Simulation summary

HfV2N3 (P-3m1) by SevenNet-l3i5 (machine-learned potential) => energy of formation -1.32 eV per atom
CuCl₂ (copper(II) chloride) (No. 164) by DFT-LDA => energy of formation -0.71 eV per atom [observed: CuCl2 (C2/m): formation enthalpy -220.1 kJ/mol (298 K)]
ordered Si₀.₅Ge₀.₅ (No. 194) by DFT-LDA => energy of formation 0.29 eV per atom
In6PNAs4 (Pmm2) by PET-OMat-S (machine-learned potential) => energy of formation -0.12 eV per atom
Mg2 Ni1 (No. 140) by vdW-DF-C09 (remark: doubtful: it includes the strain energy of another functional's geometry) => energy of formation -0.12 eV per atom [observed: Mg2 Ni1 (P6222): formation enthalpy -39.7 kJ/mol (by calorimetry)]
TiCu (P3m1) by DFT (PBEsol) => energy of formation 0.10 eV per atom [observed: TiCu (P4/nmm): formation enthalpy -22.25 kJ/mol, or -0.1153 eV/atom (calorimetry)]
Hg3 Se1 Te2 (No. 156) by PET-MAD-S 1.6 (machine-learned potential) => energy of formation -0.22 eV per atom
Ta4CN (P312) by PET-MAD-S 1.6 (machine-learned potential) => energy of formation -0.87 eV per atom
As1 Mo1 P1 Rb2 (No. 71) by DFT (PBEsol) => energy of formation 0.05 eV per atom
RuMoN2 (R-3m) by PET-MAD-S 1.6 (machine-learned potential) => energy of formation 0.24 eV per atom
ordered MoS₀.₅Se₁.₅ (No. 156) by PBE+D3(BJ) => energy of formation -0.76 eV per atom
Nb1 Rh1 (No. 123) by PET-OMat-S (machine-learned potential) => energy of formation -0.39 eV per atom
Ca2 Nb1 O6 Ru1 (No. 123) by MACE-MPA-0 (machine-learned potential) => energy of formation -2.39 eV per atom
S6 Si1 Zn4 (No. 9) by AM05 => energy of formation -0.66 eV per atom
Cl2 Cs2 F4 W1 (No. 123) by PET-MAD-S 1.6 (machine-learned potential) (remark: doubtful: it relaxed to a cell whose proportions differ from the given one's by over 8%) => energy of formation -1.99 eV per atom
Al2 Ba3 O8 Zr1 (No. 8) by DFT (PBEsol) => energy of formation -3.05 eV per atom